{"formula": "MgMn2NAs", "sg": "Cmcm", "xc": "HSE06", "remark": "doubtful: a missing or small moment may come from starting with too little spin, or none", "V/N [Å3/atom]": 11.8}
{"formula": "rhombohedral Li2TlAsBr6", "sg": "R-3, no. 148", "xc": "GAM", "V/N [Å3/atom]": 33.5}
{"formula": "stannite-type Cu2ZnSnS4", "xc": "PET-OMAD-S (machine-learned potential)", "V/N [Å3/atom]": 19.4, "lab value": "Cu2ZnSnS4 (I-4): volume = 20.02 Å³/atom (293 K, diffraction)"}
{"formula": "tetragonal CdAs2", "sg": "I4122, no. 98", "case": "pressurized to 1.5 GPa", "xc": "AM05", "V/N [Å3/atom]": 24.0}
{"formula": "tetragonal CsMg4PAs2", "sg": "P4/mmm, no. 123", "case": "pressurized to 1.5 GPa", "xc": "LDA", "V/N [Å3/atom]": 23.6}
{"formula": "hexagonal W2N", "sg": "P63/mmc, no. 194", "case": "+3% (10-10) biaxial strain", "xc": "LDA", "V/N [Å3/atom]": 12.2}
{"formula": "monoclinic Pb3S2Se", "sg": "C2/c, no. 15", "case": "-2.4% (001) biaxial strain", "xc": "PET-OMat-S (machine-learned potential)", "V/N [Å3/atom]": 27.4}
{"formula": "tetragonal Cu3Si", "sg": "I4/mmm, no. 139", "xc": "HSE12", "V/N [Å3/atom]": 12.0}
{"formula": "BeGeAs2", "sg": "I-42d", "xc": "PET-OMat-S+D3(BJ) (machine-learned potential)", "V/N [Å3/atom]": 19.5}
{"formula": "ZnPbBi2", "sg": "I-42d", "xc": "r2SCAN+SOC", "V/N [Å3/atom]": 36.6}
{"formula": "In3AlAs2SbP", "sg": "Cm", "xc": "LDA", "V/N [Å3/atom]": 26.9}
{"formula": "CaMg2Cd2", "sg": "I4/mmm", "xc": "HSE06", "V/N [Å3/atom]": 26.3}
{"formula": "Cu2GaAlO4", "sg": "Pmma", "xc": "r2SCAN", "V/N [Å3/atom]": 10.4}
{"formula": "tetragonal Cs2KMoBrF5", "sg": "I4mm, no. 107", "case": "-1.5% (001) biaxial strain", "xc": "r2SCAN+D3(BJ)-ATM", "V/N [Å3/atom]": 22.9}
{"formula": "tetragonal La4Ga2O", "sg": "I4/mmm, no. 139", "xc": "SevenNet-0 (machine-learned potential)", "V/N [Å3/atom]": 27.9}
{"formula": "NbPtZn", "sg": "Cmcm", "xc": "PBEsol", "V/N [Å3/atom]": 15.8}
{"formula": "tetragonal CsRbK2S2", "sg": "P4mm, no. 99", "xc": "r2SCAN+D3(BJ)", "V/N [Å3/atom]": 33.8}
{"formula": "trigonal Pt2Cd", "sg": "P-3m1, no. 164", "xc": "PBEsol", "V/N [Å3/atom]": 16.0}
{"formula": "RbAlPH", "sg": "P63mc", "xc": "HSE06", "V/N [Å3/atom]": 21.8}
{"formula": "trigonal PbAg2Se2", "sg": "P-3m1, no. 164", "xc": "PET-OMAD-S (machine-learned potential)", "V/N [Å3/atom]": 23.6}
{"formula": "tetragonal Tl2MnSnS4", "sg": "I-42m, no. 121", "xc": "N12", "V/N [Å3/atom]": 24.5}
{"formula": "tetragonal MgHg4STe4", "sg": "I-4m2, no. 119", "xc": "HSE06", "V/N [Å3/atom]": 33.0}
{"formula": "orthorhombic Na2PbI4", "sg": "Cmmm, no. 65", "case": "-2.4% (001) biaxial strain", "xc": "PET-OMat-S (machine-learned potential)", "V/N [Å3/atom]": 39.3}
{"formula": "tetragonal Ta5Pd2", "sg": "I4/mmm, no. 139", "case": "+2.4% (001) biaxial strain", "xc": "OFR2", "V/N [Å3/atom]": 17.2}
{"formula": "CdHgZn2S4", "sg": "I-4", "xc": "HSE06", "V/N [Å3/atom]": 22.6}
{"formula": "orthorhombic AgHg2InSe2S2", "sg": "Fmm2, no. 42", "xc": "PBEsol", "V/N [Å3/atom]": 26.2}
{"formula": "YRuPO", "sg": "P4/nmm", "xc": "rSCAN", "V/N [Å3/atom]": 15.5}
{"formula": "tetragonal ZrTa3Ge4Te4", "sg": "I4mm, no. 107", "xc": "HSE06+D3(BJ)", "V/N [Å3/atom]": 20.5}
{"formula": "fluorite-type PtAl2", "sg": "Fm-3m", "xc": "PBEsol", "V/N [Å3/atom]": 17.1, "lab value": "volume = 17.20 Å³/atom (diffraction)"}
{"formula": "hexagonal Hf2ScN", "sg": "P63/mmc, no. 194", "case": "-2.4% uniaxial strain parallel to [11-20]", "xc": "PBEsol", "V/N [Å3/atom]": 17.0}
{"formula": "orthorhombic ordered CdSe0.6Te0.4", "sg": "Imm2, no. 44", "case": "-1.6% (010) biaxial strain", "xc": "PBEsol", "V/N [Å3/atom]": 29.9}
{"formula": "hexagonal TaB2", "xc": "PBEsol", "V/N [Å3/atom]": 9.1, "lab value": "volume = 8.81 Å³/atom (diffraction)"}